DFT results

[PET-MAD-S 1.6 (machine-learned potential)] Zn4SiGe3N8 [P1]: bulk modulus B0 = 170 GPa
[DFT (LDA)] FeSe [P4/nmm, No. 129], free-standing 2D crystal, 4 layers (remark: doubtful): density of states N(E) averaged over approximately EF ± 0.2 eV = 0.740 states/eV per atom
[DFT (LDA)] HfSe2 [P63/mmc], sheet, 1 layer: VBM depth below vacuum = 6.5 eV
[rev-vdW-DF2] W3NbS7Se [P3m1, No. 156], antimony dopant on a sulfur site (site 5 of 7), 14.3% Sb: density of states N(E) averaged over approximately EF ± 0.4 eV = 0.357 states/eV per atom
[DFT-PBEsol] RuCoAl [I4mm, No. 107]: lattice parameter a = 2.856 Å, unit-cell edge length c = 9.091 Å, density ρ = 8.376 g/cm3, average nearest-neighbor distance = 2.494 Å, smallest interatomic separation = 2.478 Å
[DFT-PBEsol] HfSiO4 [I41/amd] (remark: doubtful: it includes the strain energy of another functional's geometry): ΔEf = -3.2 eV per atom; vs lab value: formation enthalpy = -3.542 eV/atom (powder, 298 K, drop solution calorimetry)
[SevenNet-0 (machine-learned potential)] scheelite-type HfGeO4(0 0 1) slab, 5.2 Å film: surface energy σ = 0.9 J/m^2
[DFT-PBE] ordered Mg0.5Zn0.5O [R-3m, No. 166]: calculated VBM–CBM gap = 2.9 eV; vs lab value: Mg0.5Zn0.5O (alloy): band gap = 4.5 eV (film)
[DFT-PBEsol] MgPt2Al(0 0 1) slab [P21, No. 4], 5.0 Å film: surface energy σ = 1.4 J/m^2
[DFT-r2SCAN] Mg2Cu2SnSb(1 0 0) slab [Pmn21, No. 31], 8.7 Å film: surface energy σ = 0.9 J/m^2
[DFT-r2SCAN] bcc Fe(0 0 1) slab, 5.7 Å film: net magnetization = 2.9 μB/atom
[DFT-PBEsol] AuIn4(1 1 0) slab [Ccce, No. 68], 8.5 Å film: surface energy σ = 0.6 J/m^2
[DFT-PBEsol] ordered Ge0.75Si0.25 [P3m1, No. 156], arsenic dopant on a germanium site (site 2 of 6), 1.85% As: lattice parameter a = 3.973 Å, unit-cell edge length c = 13.00 Å, avg. dopant–NN distance (4 neighbors) = 2.493 Å, relative change in volume per atom = 0.295 %
[DFT-r2SCAN] PtNi3(1 1 0) slab [C2/m, No. 12], 8.8 Å film: work function φ = 4.9 eV
[HSE06@PBE] ordered InAs0.25P0.75 [P-43m, No. 215]: calculated largest energy gap near the Fermi level = 0.970 eV, calculated energy separation between the highest filled and lowest empty states = 0.970 eV
[DFT-PBE] InN, thin film exposing the (110) face, about 8 Å thick, with Ti for the outermost In: net magnetization = 0.1 μB/atom
[MACE-MPA-0 (machine-learned potential)] Mg2SnGeO6 [Cm, No. 8]: bulk modulus B0 = 115 GPa
[DFT (LDA)] LiZnPS4 [I-4], neutral Li interstitial, 35-atom cell, from the pure elements: formation energy E_f = -0.6 eV
[vdW-DF] 1T-CrTe2, free-standing 2D crystal, 1 layer: density of states N(E) averaged over approximately EF ± 0.2 eV = 0.546 states/eV per atom, DOS spin polarization near EF = 61.80 %, maximum site-projected spin moment = 2.721 μ_B
[DFT-PBE] CaAgCoAs2 [I-4m2], Ni substituting for Co, 1 in 6: density of states N(E) averaged over approximately EF ± 0.4 eV = 0.651 states/eV per atom, DOS spin polarization near EF = -8.86 %, total spin moment per cell = 1.18 μ_B, maximum site-projected spin moment = 1.234 μ_B
[DFT-r2SCAN] SnSi2N4(0 1 0) slab [P21/m, No. 11], 7.6 Å film: calculated smallest direct gap = 0.314 eV
[DFT-PBE] Cd3Hg3S3TeSe2 [P31m]: density ρ = 6.250 g/cm3, average nearest-neighbor distance = 2.633 Å, lattice parameter a = 7.535 Å, unit-cell edge length c = 7.137 Å, mean interatomic distance between selenium and its 4 nearest neighbouring atoms = 2.685 Å, mean interatomic distance between tellurium and its 4 nearest neighbouring atoms = 2.827 Å
[DFT-PBEsol] SnSiGe2 [P3m1]: density of states N(E) averaged over approximately EF ± 0.4 eV = 0.119 states/eV per atom, highest Gamma-point phonon wavenumber of the calculated cell = 376.9 cm-1, SnSi3–SnGe3 mixing energy (P3m1 endmembers as reference) = 6.737 meV per atom
[DFT-PBEsol] ZrTiVN3(11-20) slab [P3m1, No. 156], 9.1 Å film: work function φ = 3.1 eV